First-principles data

Be3(PO4)2 (No. 146), (11-20) surface | DFT (r2SCAN) | surface energy σ 0.96 J m⁻²
Os2GaAl3 (No. 5) | hybrid DFT (HSE06) | computed electronic band gap 0.99 eV
Ti3Ga2B4 (No. 187) | DFT (r2SCAN) | volumetric mass density 5.21 g/cm^3 | energy relative to competing phases 80 meV/atom | cohesive energy 5.77 eV/atom | density of states at the Fermi level 0.40 per eV per atom
Tl11CuPa4F32 (No. 6), (010) surface | DFT (r2SCAN) | surface energy σ 0.24 J m⁻²
Al2SF4 (No. 86), (101) surface | DFT (r2SCAN) | surface energy σ 0.48 J m⁻²
SrBeF4 (I41/a) | r2SCAN+U, scaled to measurement | Mn²⁺ emission energy (r2SCAN+U) 2.51 eV
Li3HfSnN3 (No. 156) | hybrid DFT (HSE06) | computed smallest direct gap 1.92 eV
TiO (C2/m) | DFT (r2SCAN) | cell volume per atom 10.9 A^3/atom; vs experiment: TiO (Fm-3m): volume = 9.11 Å³/atom (diffraction)
Hf3Hg2C2 (No. 166) | SCAN | cell volume per atom 16.3 A^3/atom
Ti5Ag4 (P3m1) | DFT (r2SCAN) | enthalpy of formation 0.04 eV/atom
MnP-type PtGe (Pnma), interstitial H | DFT (r2SCAN) | H-induced change in net cell magnetic moment (one atom added) 0.00 μ_B
MnGeO4 (Pnma) | r2SCAN+rVV10 | shear modulus 103 GPa | Young's modulus 267 GPa
Mg3ZnO4 (No. 221), (310) surface | r2SCAN+rVV10 | surface energy σ 1.68 J m⁻²
NbRh3Pd2 (C2/m), no spin | DFT (r2SCAN) | enthalpy of formation -0.37 eV/atom
Be7C2N2 (No. 115) | DFT (r2SCAN) | enthalpy of formation -0.67 eV/atom
Zr4BN (No. 12), (20-1) surface | DFT (r2SCAN) | electron work function 3.69 eV
Y5Sn3 (No. 193), (10-12) surface | DFT (r2SCAN) | surface energy σ 1.05 J m⁻²
4H-GaAs (No. 186), (10-10) surface | DFT (r2SCAN) | surface energy σ 0.80 J m⁻²; vs experiment: GaAs (zinc-blende, F-43m): surface energy = 0.86 J/m² ((110) face)
CdZnSeS (Pca21) | DFT (r2SCAN) | r2SCAN electronic dielectric constant 5.86
ThGe2 (No. 63), (021) surface | DFT (r2SCAN) | surface energy σ 0.86 J m⁻²
Na4Li2RhSb4 (P4/mnc) | r2SCAN+rVV10 | volumetric mass density 4.71 g/cm^3 | energy relative to competing phases 200 meV/atom | cohesive energy 2.65 eV/atom | density of states at the Fermi level 0.32 per eV per atom
CuNb8Si2S16F6 (No. 164) | vdW-DF3-opt2 | cell volume per atom 18.6 A^3/atom
Cu2Cd5InS8 (No. 3), (120) surface | RPBE | COOH adsorption energy (RPBE) -0.46 eV | HCOO adsorption energy (RPBE) -0.43 eV | E_ads(COOH) − E_ads(HCOO) (RPBE) -0.04 eV
BaRh2P4 (No. 70), (101) surface | DFT (r2SCAN) | electron work function 3.80 eV